[r2SCAN+rVV10] LaBiTe2 [P4/mmm]: magnetic moment per atom = 0.00 μ_B/atom
[linear response in PBEsol] ZrCu4In [F-43m]: electron-phonon coupling constant = 0.38
[r2SCAN+rVV10] Cs2K2ZnP2 [R-3m]: volume = 37.6 Å^3/atom
[r2SCAN] RuRh2H8 [P4/mmm]: magnetic moment per atom = 0.00 μ_B/atom
[r2SCAN+rVV10] KCrTe3 [Cmcm] (remark: the magnetic order is undecided): magnetic moment per atom = 0.58 μ_B/atom
[r2SCAN] calcium cyanamide (CaCN2) [I4/mcm]: volume = 12.1 Å^3/atom; vs measured: CaCN2 (R-3m): volume 14.54 Å³/atom (diffraction)
[HSE06 with spin-orbit coupling] Sr4PtSe3 [Pm-3m]: minimum direct gap minus fundamental gap from HSE06 with spin-orbit coupling = 0.07 eV, HSE06 band gap reduction due to spin-orbit coupling = 0.40 eV
[r2SCAN+rVV10 with independent particles and HSE06's gap, at 589 nm] GaAl2AsS3 [Cm]: birefringence Δn at 589 nm for a photon energy below the direct gap = 0.064, sub-direct-gap refractive index n(589 nm) = 2.54
[r2SCAN, averaged at 300 K] SrCaPb [Pnma]: mean hole effective mass m_h* = 0.43 m_e
[derived from HSE06 and from the Bethe-Salpeter equation (on r2SCAN's bands)] boron nitride (BN) [R-3m]: lowest singlet exciton energy (minimum HSE06 direct gap minus exciton binding energy) = 4.68 eV
[Boltzmann equation in r2SCAN] rhombohedral LaGaO3 [R-3c], temperature: 300: r2SCAN direction-averaged lattice thermal conductivity κ_L at room temperature = 3.36 W/m·K
[r2SCAN+rVV10] TaSiAs [P4/nmm]: heat of formation = -0.57 eV per atom